Calculated properties

compound  space group  case  expt.  functional  remark  volume [A^3/atom]
YScN2  C2/m  -  -  DFT-PBEsol  -  12.7
LaYSbBi  R3m  -  -  PET-OMAD-S (machine-learned potential)  -  32.2
intermetallic MgPt4Zn3  I4/mmm  +2.4% biaxial strain parallel to (100)  -  DFT-r2SCAN  -  14.8
beta-W-type Nb3In  -  -2% biaxial strain parallel to (001)  unstrained Nb3In (Pm-3n): volume = 18.64 Å³/atom (diffraction)  DFT-r2SCAN  -  18.3
C4H5N3O5  P-1  -3.6% biaxial strain parallel to (001)  unstrained C4H5N3O5 (P-1): volume = 9.84 Å³/atom (170 K, diffraction)  r2SCAN+D4  -  9.2
calcium lanthanum selenide CaLa3Se4  Cmmm  -  -  DFT-PBEsol  -  26.8
intermetallic MoCu4  I4/m  -  -  vdW-DF2  -  14.0
lead cadmium chloride Pb2CdCl6  P-31m  -  -  r2SCAN+rVV10  -  28.9
ScAl2B5N8  P3m1  -  -  r2SCAN+D3(BJ)  -  10.7
Ge2AlTaO6  R3  -  -  rev-vdW-DF2  -  14.2
anti-CdI2-type Ta2C  -  -  volume = 13.77 Å³/atom (293 K, diffraction)  SevenNet-l3i5 (machine-learned potential)  -  14.0
zirconium vanadium nitride Zr4VN5  R-3m  -  -  DFT-r2SCAN  -  11.4
intermetallic AlGa  R-3m  -  -  DFT (LDA)  -  16.3
BaCaSnBiO6  F-43m  P = 3 GPa  -  DFT-PBEsol  -  14.6
Ir5CoAl4  P4/mmm  -  -  DFT-PBEsol  -  13.2
Mo2Pt2Se5Te3  P3m1  -  -  r2SCAN+rVV10  -  23.3
C14H12F12I2N2  P-1  -  volume = 12.08 Å³/atom (90 K, diffraction)  r2SCAN+D3(BJ)  -  11.8
intermetallic AgCo4Ni3  C2/m  -  -  DFT-r2SCAN  -  11.5
UCo4Ga  F-43m  -  -  DFT-r2SCAN  -  12.8
intermetallic Mn3Sn  Pm-3n  -  Mn3Sn (P63/mmc): volume = 15.77 Å³/atom (diffraction)  BEEF-vdW  not the ground state  16.5
HfTiRh6In4  Amm2  +2% biaxial strain in the (001) plane  -  DFT-PBEsol  -  16.3
sodium lithium zinc sulfide NaLiZnS2  P3m1  +0.75% biaxial strain parallel to (0001)  -  DFT-HSE06  -  18.6
intermetallic Cu5Pb  C2/m  -  -  PET-MAD-S 1.6 (machine-learned potential)  -  14.2
strontium lead antimonide SrPb2Sb2  R-3m  -  -  DFT-PBEsol  -  33.6